Computed values

We ran r²SCAN on Ti30V6C36N (Cm) (spin-unpolarized) and found that its volume is 10 Å³/atom.
We ran LDA on BiSb2Te3 (P-3m1) and found that its volume is 31 Å³/atom.
When In2ZrSe3 (P2_1/m) is calculated with r²SCAN+rVV10, the volume is 27 Å³/atom.
We ran r²SCAN+rVV10 on BiSb3S6 (R3m) and found that its volume is 25 Å³/atom.
We ran r²SCAN+rVV10 on Ba2ZnO3 (C2/c) and found that its volume is 17 Å³/atom. In experiments on Ba2ZnO3 (C2/c), the volume is 17.36 Å³/atom (diffraction).
When Dy2Sc3S6 (C2/m) is calculated with r²SCAN, the volume is 21 Å³/atom.
We ran r²SCAN on Sr2MgAl3 (Cm) and found that its volume is 27 Å³/atom. As measured, Sr2MgAl3 (P63/mmc) has a volume of 29.69 Å³/atom (293 K, diffraction).
We ran r²SCAN on SrAuIn2 (Cmcm) and found that its volume is 26 Å³/atom.
When HfNb2Re (Immm) is calculated with r²SCAN, the volume is 18 Å³/atom.
We ran r²SCANh on Ba7SrZn16O24 (Fmmm) and found that its volume is 13 Å³/atom.
We ran r²SCAN+rVV10 on PaAg2 (P6/mmm) (spin-unpolarized) and found that its volume is 20 Å³/atom.
We ran r²SCAN on NiZn2 (P4/mmm) and found that its volume is 15 Å³/atom.
We ran r²SCAN on Hf5Ge2Si2 (Cmce) and found that its volume is 18 Å³/atom.
When Ag16Cu8P7NS32 (I-4) is calculated with r²SCANh, the volume is 20 Å³/atom.
When Mn16FeCr7O32 (P-1) is calculated with HSE06, the volume is 11 Å³/atom.
When Co6Zn2CN (P4/mmm) is calculated with r²SCAN, the volume is 10 Å³/atom.